Computed values

According to HSE06, the yttrium scandium gallium nitride Y2ScGaN4 in #69 has a ΔH_f of -1.39 eV per atom.
Measurements on CsPbI3 (Pnma) find a formation enthalpy of -538.9 kJ/mol (solution calorimetry in DMSO). At the PBEsol level, caesium lead triiodide in #63 shows a ΔH_f of -1.20 eV per atom.
According to HSE06, Ga2Al4N3As3 in #8 (remark: doubtful: it includes the strain energy of another functional's geometry) has a ΔH_f of -0.56 eV per atom.
According to HSE06, SrMgPd2Si2 in P-3m1 (remark: doubtful: it includes the strain energy of another functional's geometry) has a ΔH_f of -0.74 eV per atom.
At the HSE06 level, V4C3 in R-3m shows a ΔH_f of -0.65 eV per atom.
According to SevenNet-0 (machine-learned potential), ReNi4 intermetallic in #87 has a ΔH_f of -0.06 eV per atom.
Experimentally, SrO (Fm-3m) has a formation enthalpy of -592 kJ/mol (298 K, Kubaschewski thermochemical tables). According to optB88-vdW, zinc blende strontium monoxide in #216 has a ΔH_f of -3.00 eV per atom.
At the SCAN+rVV10 level, VMn3Te8 in R-3m (remark: doubtful: it includes the strain energy of another functional's geometry) shows a ΔH_f of -0.37 eV per atom.
At the r2SCAN+rVV10 level, Ge2SbTe2Se in #6 shows a ΔH_f of -0.03 eV per atom.
At the LDA level, CsRb3P2F10 in #25 shows a ΔH_f of -2.70 eV per atom.
According to r2SCAN, CaCu6Ga2 in P4/mmm has a ΔH_f of -0.16 eV per atom.
At the PBEsol level, Mg2CdS2Te in Cmc21 shows a ΔH_f of -1.00 eV per atom.